zincblende Ge₀.₅Si₀.₅ by r2SCAN0 → enthalpy of formation 0.0 eV per atom
ordered CuIn₀.₅Ga₀.₅Te₂ (space group I-4) by HSE06 → calculated VBM–CBM gap 1.2 eV; vs measured: CuIn0.5Ga0.5Te2 (alloy, I-42d): band gap = 1.27 eV (film, optical absorption)
CaZrSb (space group P4/nmm) by r²SCAN → calculated VBM–CBM gap 0.0 eV
In₂SnSe (space group I-42d) by r2SCAN+rVV10 → enthalpy of formation -0.3 eV per atom
Rb₃AsS₃ (space group P2₁3) by r2SCANh → net magnetization 0.0 μB/atom
CaRh₅P₃ (space group Cmcm), (010) slab by r²SCAN → workfunction 4.6 eV
magnesite (MgCO3) (space group R-3c) by r2SCAN+rVV10 → cell volume per atom 9 A^3/atom; vs measured: volume = 9.31 Å³/atom (diffraction)
Cd3AsI3 (space group Pm), carriers: electrons by PBEsol, with the gap widened to HSE06's → ion-clamped dielectric constant (Eg increased to the HSE06 value) 5.3, ε_static (Eg widened to the HSE06 value) 8.8
NbTe₄ (space group P4/mcc), (100) slab by r2SCAN+rVV10 → surface energy σ 0.3 J/m²
KSbO3 (space group R-3) by r2SCAN+rVV10 → net magnetization 0.0 μB/atom
InAlSb2 (space group P-4m2) by HSE06 with spin-orbit coupling → energy gap Eg from the HSE06 hybrid functional with spin–orbit interaction 1.02 eV, HSE06 valence-band split-off gap Δso 0.768 eV, HSE06 spin-splitting energy ΔE at the VBM 0.000 meV, HSE06 k-linear spin-splitting coefficient at the VBM 0.04 eV Å, proportion of Rashba-type spin texture at the VB edge calculated with HSE06 0.00 %, CB-edge spin splitting Δc from HSE06 0.000 meV
ordered KCd₀.₅Zn₀.₅F₃ (space group Fm-3m) by r²SCAN → shear modulus 29 GPa, elastic modulus (E) 77 GPa
Sc₃RhO₆ (space group R-3), (11-23) slab by r²SCAN (remark: may be polar) → surface energy σ 1.6 J/m²
Li₂TiTeO₆ (space group Pnn2), (100) slab by r²SCAN → surface energy σ 1.0 J/m²
LiAgAl₂Se₄ (space group I-4) by r²SCAN → cell volume per atom 24 A^3/atom
Fe₃Al₈ (space group C2/c) by r²SCAN → calculated VBM–CBM gap 0.0 eV
Li2Cu2ZrSe4 (space group C2/m) by r²SCAN → enthalpy of formation -1.1 eV per atom
V₃Te₄ (space group C2/m) by r²SCAN → theoretical density 6.42 g/cm³, energy above the convex hull of competing phases 0 meV per atom, cohesive energy of the solid 3.89 eV per atom, D(EF) 0.60 per eV per atom
LiSr₄B₃N₆ (space group Im-3m) by r²SCAN → cell volume per atom 15 A^3/atom; vs measured: volume = 14.80 Å³/atom (diffraction)
akdalaite (Al₅O₇(OH)) by r²SCAN → cell volume per atom 8 A^3/atom
Ba₄Ge₃O₁₀ (space group Cmce) by r2SCANh → enthalpy of formation -2.5 eV per atom
LaMg₂H₇ (space group P4₁2₁2) by HSE06 → calculated Eg^dir 3.75 eV
L10 FePt (space group P4/mmm) by r2SCAN+DMFT at 600 K with a fixed double counting, paramagnetic → paramagnetic DMFT band gap 0.0 eV
ordered ZnTe₀.₈Se₀.₂ (space group P3m1) by r2SCAN+rVV10 → enthalpy of formation -0.6 eV per atom
La₂NCl (space group R-3m) by r²SCAN → enthalpy of formation -1.9 eV per atom
rocksalt LaSb by the relaxation of a second structure type (r2SCAN) → change in DFT band gap on going to the zinc-blende structure 1.54 eV, volumetric change ΔV/V on adopting the sphalerite (B3) structure 36.3 %
Mg2Sn (space group P-62m) by r²SCAN → bulk modulus K 48 GPa; vs measured: Mg2Sn (Fm-3m): bulk modulus = 41.3 GPa (Voigt average from measured stiffnesses)
Fe₂Be (space group I4/mcm) by r²SCAN → bulk modulus K 154 GPa
Mn3Nb6O11 (space group P-3m1) by r2SCAN+U → theoretical density 6.08 g/cm³, energy above the convex hull of competing phases -39 meV per atom
TcNi (space group P4/mmm) by r²SCAN → bulk modulus K 274 GPa
NaBaTeF (space group P4/nmm) by diffusion Monte Carlo on cohesion (with LDA's fixed nodes, against r2SCAN+rVV10) → diffusion Monte Carlo correction to the cohesive energy -0.10 eV per atom
WMo3Se8 (space group P-6m2) by r2SCAN+rVV10 → theoretical density 7.39 g/cm³, energy above the convex hull of competing phases 0 meV per atom, cohesive energy of the solid 4.72 eV per atom